Within PBEsol, orthorhombic Ag3Sn is found to have a volume of 18.2 Å³/atom. When it is measured, the volume is 18.49 Å³/atom (diffraction).
Ni3Fe4Cu (Cmmm) was studied in PBEsol, where its magnetic moment equals 1.52 μB/atom.
ScMnFeCoC (Pmmm) was studied in HSE12, where its magnetic moment equals 1.44 μB/atom.
cubic MnRuIrGe (110) (F-43m) (6.3 Å thin film) was studied in r2SCAN, where its density of states within about 0.2 eV of the Fermi level equals 0.750 states/eV per atom, its spin polarisation near the Fermi level equals 1.60 % and its largest spin moment on one atom equals 4.059 μB.
Within SOGGA, orthorhombic SrNiIn (Pnma) (remark: doubtful: it includes the strain energy of another functional's geometry) is found to have a formation energy of -0.21 eV/atom.
Within PBEsol, Zr6Al2P (P-62m) is found to have a density of states within about 0.4 eV of the Fermi level of 1.024 states/eV per atom.
Within HSE12, monoclinic Pb4STe2Se (C2/m) is found to have a computed band gap of 1.15 eV.
Within r2SCAN, the (110) surface of VN (I41md) (4.7 Å film) is found to have a mean distance to the nearest neighbour of 1.985 Å, a distance between the film's outermost nuclei of 3.808 Å and a shortest distance between two atoms of 1.935 Å.
Within LDA, the (11-20) surface of Rh3Co4 (R-3m) (3.9 Å film) (remark: doubtful: it includes the strain energy of another functional's geometry) is found to have a surface energy of 3.15 J/m2.
Within BEEF-vdW, Zr4GeC2As (P-6m2) (remark: doubtful: it includes the strain energy of another functional's geometry) is found to have a formation energy of -0.91 eV/atom.
Within HSE06, the point defect Mg_Li in tetragonal LiLa2AuO2Se2 (P-4m2) (1 out of 4) (remark: doubtful: it includes the strain energy of another functional's geometry) is found to have a substitution energy of 1.78 eV.
Within PET-OMAD-S (machine-learned potential), monoclinic TlHClBr (Cm) is found to have a volume of 34.0 Å³/atom.
rhombohedral ZnAlPS (R3m) was studied in HSE06 (remark: doubtful), where its electron effective mass equals 0.36 m_e.
orthorhombic Y2Ge3 (001) (Immm) (8.3 Å thin film) was studied in LDA, where its work function equals 2.58 eV.
The neutral point defect V_Ti in a sheet of HfTiSnS6 (36-atom supercell, elemental reference states) was studied in MACE-MPA-0 (machine-learned potential) (remark: doubtful), where its formation energy equals 5.27 eV.
Ga2AlAsTe3 (Cm) was studied in MS0 (remark: doubtful: it includes the strain energy of another functional's geometry), where its formation energy equals -0.37 eV/atom.
Within r2SCAN, the (100) surface of BaSc2As2 (I4/mmm) (4.4 Å film) is found to have an electron affinity of 3.08 eV.
Within r2SCAN, the point defect Ag_Ir (13-fold site) in tetragonal HfIr5Al4 (P4/mmm) (1 out of 20) is found to have a density of states within about 0.4 eV of the Fermi level of 0.205 states/eV per atom.
orthorhombic IrAlO4 (Cmmm) was studied in MACE-MPA-0 (machine-learned potential), where its lowest optical phonon at the zone centre (negative if imaginary) equals 106.7 cm⁻¹.
TaNbCrFe (P4mm) was studied in PET-OMat-S (machine-learned potential), where its shear modulus (Hill average) equals 72.51 GPa, its Young's modulus (Hill average) equals 194.0 GPa, its elastic constant C11 equals 328.4 GPa, its elastic constant C12 equals 137.2 GPa, its elastic constant C13 equals 127.2 GPa and its elastic constant C33 equals 355.8 GPa.
P substituting for N (next to 4 Sc and 2 Y) in Y2Sc5AlN8 (C2/m) (1 in 16) was studied in r²SCAN+D3(BJ) (remark: doubtful: it includes the strain energy of another functional's geometry), where its substitution energy equals 3.49 eV.
Within PBEsol, tetragonal Sc2NiAl4Ge2 (I4/mmm) (remark: without LO-TO splitting) is found to have a highest zone-center phonon of 389 cm-1.
The (100) surface of NdNi2Sb2 (P4/nmm) (4.4 Å film) was studied in PBEsol+SOC, where its magnetic moment equals 0.64 μB/atom.
Within HSE12s, orthorhombic Zr2Zn3 (100) (Fdd2) (6.9 Å thin film) is found to have a work function of 3.63 eV.
tetragonal CaNiSb2 (100) (P4/nmm) (10.8 Å thin film) was studied in HISS (remark: doubtful: it includes the strain energy of another functional's geometry), where its surface energy equals 0.78 J/m2.
Within MACE-MPA-0 (machine-learned potential), a neutral Sc-on-Y antisite in YSc2O4 (Cmcm) (42-atom cell, from the pure elements) is found to have a formation energy of 0.23 eV.
Within LDA, the neutral point defect Hg_i in orthorhombic CsHg2InTe4 (I222) (32-atom supercell, elemental reference states) (remark: doubtful: it includes the strain energy of another functional's geometry) is found to have a formation energy of -0.02 eV.
HfZrIr3W (R3m) was studied in MACE-MPA-0 (machine-learned potential), where its elastic Debye temperature equals 318.6 K.
Within rSCAN, orthorhombic Mg2ZnCdS3Se (Amm2) is found to have a volume of 23.2 Å³/atom.
Within LDA, FePdNi (I4mm) is found to have a magnetic moment of 1.22 μB/atom.
Within PBEsol, the neutral point defect V_Ba (site 2 of 2) in hexagonal BaPtZn (P6_3/mmc) (36-atom host supercell) is found to have a density of states within about 0.4 eV of the Fermi level of 0.350 states/eV per atom.
Ga substituting for As in Ti2As (Pnma) (1 in 8) was studied in r2SCAN, where its lattice constant a equals 6.639 Å, its lattice constant b equals 3.534 Å, its lattice constant c equals 8.192 Å, its mean distance from the doped site to its 9 nearest neighbours equals 2.670 Å and its change in volume per atom equals 0.530 %.